Simulation summary

Calculations on tetragonal CrSnSbO6 (P42nm) with HSE06 hybrid DFT yield a theoretical least direct gap of 3.84 eV, a density of 6.43 g/cm³ and an energy above competing phases of -10 meV/atom.
Calculations on As2Se5 (Fdd2) with HSE06 hybrid DFT yield a theoretical least direct gap of 2.47 eV and a theoretical band gap with spin-orbit coupling of 2.41 eV.
Calculations on pyrite-type RuSe2 with HSE06 hybrid DFT yield a theoretical least direct gap of 1.38 eV.
With HSE06 hybrid DFT, we obtain for Ba3Sc2O6 (I4/mmm) a theoretical least direct gap of 3.43 eV, a density of 5.41 g/cm³ and an energy above competing phases of -12 meV/atom.
With HSE06 hybrid DFT, we obtain for orthorhombic LaInO3 (Pnma) a theoretical least direct gap of 4.39 eV.
In experiments on SrO2 (I4/mmm), the density is 4.78 g/cm³. With HSEsol, we obtain for SrO2 (I4/mmm) a theoretical least direct gap of 4.34 eV, a density of 4.94 g/cm³ and an energy above competing phases of 16 meV/atom.
Calculations on rhombohedral CaMgTi2O6 (R3) with HSE06 hybrid DFT yield a theoretical least direct gap of 5.35 eV, a density of 3.86 g/cm³ and an energy above competing phases of 27 meV/atom.
Calculations on orthorhombic BaZn2O3 (Immm) with HSE06 hybrid DFT yield a theoretical least direct gap of 3.72 eV and a theoretical band gap with spin-orbit coupling of 3.16 eV.
In experiments on MgGeO3 (Pbca), the optical gap is 5.68 eV (polycrystal, 295 K, diffuse reflectance). Calculations on post-perovskite MgGeO3 (Cmcm) with HSE06 hybrid DFT yield a theoretical least direct gap of 4.79 eV.
Calculations on orthorhombic InSbS3 (Pnma) with HSE06+D3 yield a theoretical least direct gap of 2.16 eV, a theoretical band gap with spin-orbit coupling of 2.01 eV, a density of 4.92 g/cm³ and an energy above competing phases of -12 meV/atom.
Calculations on orthorhombic In5As3S3 (Pmm2) with HSE06 hybrid DFT yield a theoretical least direct gap of 1.00 eV.
Calculations on Sr2RuNbO6 (P21/c) with r2SCAN meta-GGA yield a theoretical least direct gap of 0.21 eV.